crystal; space group; system; observed; theory; remark; result
TaNb2MoS8; Pmm2; +0.5% uniaxial strain along [100]; -; r²SCAN+D3(BJ); -; atomic volume 19 A^3/atom
Na2CrO4 (sodium chromium oxide); R-3, No. 148; (0001) in-plane biaxial strain of +1%; unstrained Na2CrO4 (Cmcm): refractive index = 1.788 (powder, at 589 nm, greatest principal value, grain immersion in white light); PBEsol; -; "lowest zone-center optical phonon frequency (negative if imaginary) 11.31 cm⁻¹; average high-frequency dielectric constant 2.620; directionally averaged long-wavelength refractive index 1.619; Δn (n_e − n_o) 0.001"
CrPS2; C2/m; -; -; HSE06; -; atomic volume 18 A^3/atom
Pt-Ni compound Pt5Ni7; P2, No. 3; -; -; EV93; -; computed band gap 0.0 eV
W-Ni compound WNi7; P-6m2, No. 187; -; -; r²SCAN; -; "a-axis length 5.013 Å; lattice constant c 4.067 Å; mass density 11.16 g/cm³; avg. NN distance r_NN 2.480 Å"
Pd2SnSb (palladium tin antimonide); Amm2, No. 38; -; -; PBEsol; -; atomic volume 19 A^3/atom
CsCrTe2 (cesium chromium telluride); R3m, No. 160; (0001) in-plane biaxial strain of +1%; -; PBEsol+DMFT; -; "highest long-lived on-site d-electron moment in the paramagnetic (PM) phase 3.416 μ_B; largest instantaneous d-electron local moment 3.610 μ_B"
AuAlTeSe; P4mm; -; -; r²SCAN; -; "a-axis length 3.957 Å; lattice constant c 11.42 Å; mass density 7.993 g/cm³; avg. NN distance r_NN 2.661 Å; shortest center-to-vertex distance in the Au coordination polyhedron 2.798 Å; first-shell Au bond distance (max.) 3.158 Å"
ordered Ga0.125Al0.875Sb0.25As0.75; Pm, No. 6; -; -; PBEsol; -; ΔE_f -0.3 eV atom⁻¹
Co-Pd compound Co3Pd; P-6m2, No. 187; -; -; PBEsol; -; ΔE_f 0.1 eV atom⁻¹
Ag-Co-Ni compound AgCo4Ni3; P3m1, No. 156; -; -; r²SCAN; -; "N(E) within ~0.2 eV of E_F 0.942 states/eV per atom; spin polarization around the Fermi energy -69.70 %; maximum local spin moment 1.901 μ_B"
Ti4NiRh; P4/mmm; -3% biaxial strain in the (001) plane; -; r²SCAN; -; atomic volume 15 A^3/atom
Cu-Ag compound CuAg7; Fm-3m, No. 225; -; -; EAM (force field); without LO-TO splitting; maximum zone-center phonon frequency (no LO-TO splitting) 179 cm⁻¹
RbTlIn2Cl4 (rubidium thallium indium chloride); P2/m, No. 10; -; -; PBEsol; -; atomic volume 32 A^3/atom
BaRh3Ge2 (barium rhodium germanide); P6/mmm, No. 191; -; -; PBEsol; -; ΔE_f -0.7 eV atom⁻¹
Pt3S3Se2Te; P3m1; -; -; rev-vdW-DF2; -; atomic volume 20 A^3/atom
W5Se2 (tungsten selenide); I4/mmm, No. 139; -; -; optB88-vdW; -; atomic volume 18 A^3/atom
Cs3TaSe4 (cesium tantalum selenide); I-42m, No. 121; external pressure of 1.5 GPa; -; HSE06; -; atomic volume 47 A^3/atom
Pt-Cu compound Pt7Cu; Fm-3m, No. 225; -; volume = 14.77 Å³/atom (diffraction); PBEsol; -; atomic volume 15 A^3/atom
Hf3TiP4; P-6m2; P-6m2 order with 0% unlike pairs; -; r²SCAN; -; ΔE_f -1.4 eV atom⁻¹
Ge9Sn; I-4; -; -; GFN1-xTB (tight binding); -; atomic volume 25 A^3/atom
Sc4Fe2O (scandium iron oxide); I4/mmm, No. 139; -; -; PBEsol; -; computed band gap 0.0 eV
Pb4SnSe3Te2; R3m, No. 160; -; -; PET-OMat-S (machine-learned potential); -; atomic volume 32 A^3/atom
Mn2S3 (manganese sulfide); R-3c, No. 167; -; -; PBEsol; -; atomic volume 14 A^3/atom